Simulation summary

orthorhombic Sc2SrO4 (Ama2), -0.5% equibiaxial strain in (010) by HISS → calculated lowest direct band-gap energy E_dir 5.820 eV
monoclinic WZnO4 (P2/c), uniaxial strain ∥ [001]: -1.2% by DD-r2SCANH → calculated lowest direct band-gap energy E_dir 5.087 eV
tetragonal Ga2S3 (I41md) by DD-r2SCANH → calculated lowest direct band-gap energy E_dir 4.493 eV; vs experiment: Ga2S3 (Cc): band gap 3.2 eV
AlGeTe (R-3m) by rev-vdW-DF2 → calculated lowest direct band-gap energy E_dir 0.297 eV
CdSnSeO6 (P312) by GW (G0W0@r2SCAN) → calculated lowest direct band-gap energy E_dir 3.608 eV
trigonal ZnHg2CaS4 (P3m1) by LDA → calculated lowest direct band-gap energy E_dir 0.252 eV
tetragonal MoGaO4F (P4/nmm), at 8 GPa by evGW@r2SCAN → calculated lowest direct band-gap energy E_dir 6.615 eV
open-framework Si (Si24) by evGW0@r2SCAN → calculated lowest direct band-gap energy E_dir 1.134 eV; vs experiment: smallest direct gap 1.51 eV (single crystal, optical absorption)
β-MoZnO4, -1.5% equibiaxial strain in (100) by vdW-DF-cx → calculated lowest direct band-gap energy E_dir 2.415 eV; vs experiment: unstrained MoZnO4 (wolframite, P2/c): band gap 3.22 eV
trigonal Zn2Cd2S3Te (P3m1) by HSE06 → calculated lowest direct band-gap energy E_dir 0.441 eV, direction-averaged hole mass mh (harmonic mean) 0.312 m_0
orthorhombic Zn3Se2Te (Imm2), (001)-plane biaxial strain: +3%, cell clamped out of plane by LC-ωPBE → calculated lowest direct band-gap energy E_dir 6.347 eV
Na2YBiTe3Se (Pm) by TASK → calculated lowest direct band-gap energy E_dir 2.693 eV
rhombohedral CdPbSe2 (R-3m), uniaxial strain ∥ [0001]: -1% by r2SCANh → calculated lowest direct band-gap energy E_dir 1.483 eV
tetragonal ZnSrCs2I2Br4 (I4/mmm) by M06-SX → calculated lowest direct band-gap energy E_dir 3.938 eV, direction-averaged hole mass mh (harmonic mean) 1.066 m_0
tetragonal GaCd2LiTe4 (I-42m), at 1.5 GPa by HSE06 → calculated lowest direct band-gap energy E_dir 2.217 eV
KLi2As (R-3m), on the lattice of KLi2P by r2SCAN0 → calculated lowest direct band-gap energy E_dir 1.927 eV
orthorhombic AlIn4PAs4 (Imm2), at 3 GPa by r2SCAN+rVV10 → calculated lowest direct band-gap energy E_dir 0.937 eV
orthorhombic AlGa3PAs3 (Amm2), (001)-plane biaxial strain: +1.5%, cell clamped out of plane by MS-B86bl → calculated lowest direct band-gap energy E_dir 0.877 eV
orthorhombic AlGa2Sb2As (Imm2) by mBEEF → calculated lowest direct band-gap energy E_dir 0.886 eV
HfZrS4 (P2/m), -1.6% biaxial strain in the (001) plane by rev-vdW-DF2 → calculated lowest direct band-gap energy E_dir 0.889 eV
tetragonal Co2NbTaSi2 (P-4m2), -0.75% equibiaxial strain in (001) by PBEsol → calculated lowest direct band-gap energy E_dir 1.225 eV
rhombohedral B4P2AsSb (R3m), at 12 GPa by r2SCAN → calculated lowest direct band-gap energy E_dir 2.110 eV
BiSAt (P21/m), +3% uniaxial strain along [100] by HSE06+D3(BJ) → calculated lowest direct band-gap energy E_dir 1.950 eV
orthorhombic WSrO4 (Cmc21) by HSE06 → calculated lowest direct band-gap energy E_dir 3.900 eV